Simulation summary

[DFT-r2SCAN] alpha-quartz silica (remark: doubtful): atomic volume = 12.7 Å³ per atom; vs expt.: volume = 12.56 Å³/atom (diffraction)
[DFT-PBE] MnPt in P4/mmm, no. 123: atomic volume = 14.6 Å³ per atom; vs expt.: volume = 13.79 Å³/atom (diffraction)
[DFT (LDA)] sodium disilicate in P4/mmm, no. 123, under biaxial strain of -1% in the (100) plane: atomic volume = 9.3 Å³ per atom; vs expt.: unstrained Na2Si2O5 (P21/c): volume = 13.09 Å³/atom (diffraction)
[DFT-PBEsol] AuCs2SbCl6 in P4/mmm, no. 123: atomic volume = 30.2 Å³ per atom
[PET-OMAD-S (machine-learned potential)] GeBiInTe4 in I-4m2, no. 119: atomic volume = 30.7 Å³ per atom
[PET-OMat-S (machine-learned potential)] pyrite-type iridium oxide, under biaxial strain of +2% in the (111) plane: atomic volume = 10.3 Å³ per atom; vs expt.: unstrained IrO2 (P42/mnm): volume = 10.68 Å³/atom (diffraction)
[PET-OMAD-S+D3(BJ) (machine-learned potential)] NaLiSe2 in P63/mmc: atomic volume = 20.2 Å³ per atom
[SevenNet-0 (machine-learned potential)] CuGaO2 in R3m: atomic volume = 12.3 Å³ per atom; vs expt.: CuGaO2 (R-3m): volume = 11.32 Å³/atom (diffraction)
[DFT (LDA)] fcc titanium: atomic volume = 16.0 Å³ per atom; vs expt.: Ti (P63/mmc): volume = 17.64 Å³/atom (diffraction)
[DFT-PBE] Bi2ZnBa2 in Ibam, no. 72, under biaxial strain of +1.5% in the (010) plane: atomic volume = 39.5 Å³ per atom; vs expt.: unstrained Bi2ZnBa2 (Ibam): volume = 36.96 Å³/atom (200 K, diffraction)
[PET-MAD-S 1.6 (machine-learned potential)] Mg2SSe in P3m1: atomic volume = 24.5 Å³ per atom
[SevenNet-l3i5 (machine-learned potential)] V6AlIn in Pm-3: atomic volume = 14.9 Å³ per atom